Calculated properties

According to vdW-DF-C09, Br5Ca2CdI [Cm] (uniaxial strain ∥ [010]: +2.4%, transverse dimensions constant) has a calculated smallest direct gap of 2.804 eV. At the HSEsol level, Al2CuPt4Zn [Cmmm] shows an elastic Debye temperature of 348.2 K. At the rSCAN level, AlAsC2Hf4 [P-6m2] shows a density of states within about 0.2 eV of the Fermi level of 0.394 states/eV per atom. At the DFT-PBEsol level, C8Ge3Si5 [P3m1] shows a volume of 11 Å³/atom. According to vdW-DF3-opt2, NiSnZr4 [I422] has a volume of 20 Å³/atom. According to DFT-r2SCAN, Ba4Pd4SeTe3 [Imm2] (+3% (010) biaxial strain) has a lowest optical phonon at the zone centre (negative if imaginary) of 16.24 cm⁻¹. According to DFT-PBEsol, As3B5N2 [R3m] has an energy of formation of 0.1 eV/atom. According to PBEsol+SOC, F6FeNb [Fm-3m] (-1% (001) biaxial strain) has a net moment of 0.4 μB/atom. According to SevenNet-0 (machine-learned potential), AgGa2SbTe2 [I-4m2] (remark: without LO-TO splitting) has a top optical phonon of 189 cm-1. At the SevenNet-0+D3(BJ) (machine-learned potential) level, HfO6SbSc [P312] shows a volume of 12 Å³/atom. At the DFT-HSE06 level, Mg2SeTe [I-42d] shows a calculated band gap of 3.2 eV. At the DFT-r2SCAN level, KCdPO4 [I-4] shows a mean electron mass of 0.56 m_e. According to mBEEF, Mg3NZn [Pm-3m] has an energy of formation of -0.4 eV/atom. According to DFT-HSE06, B1 zirconium(III) nitride (+6.75% shear deformation between [001] and [110]) (remark: doubtful) has an energy relative to the unstrained cell of 20.91 meV/atom. At the PET-OMAD-S (machine-learned potential) level, silicon(IV) selenide [Cc] shows a volume of 27 Å³/atom. Experiment gives SiSe2 (Ibam) a volume of 28.25 Å³/atom (diffraction). According to MACE-MPA-0 (machine-learned potential), rutile germanium(IV) oxide [P4_2/mnm] (+5.4% shear deformation between [001] and [100]) has an energy relative to the unstrained cell of 12.18 meV/atom and a shear stress of 7.376 GPa.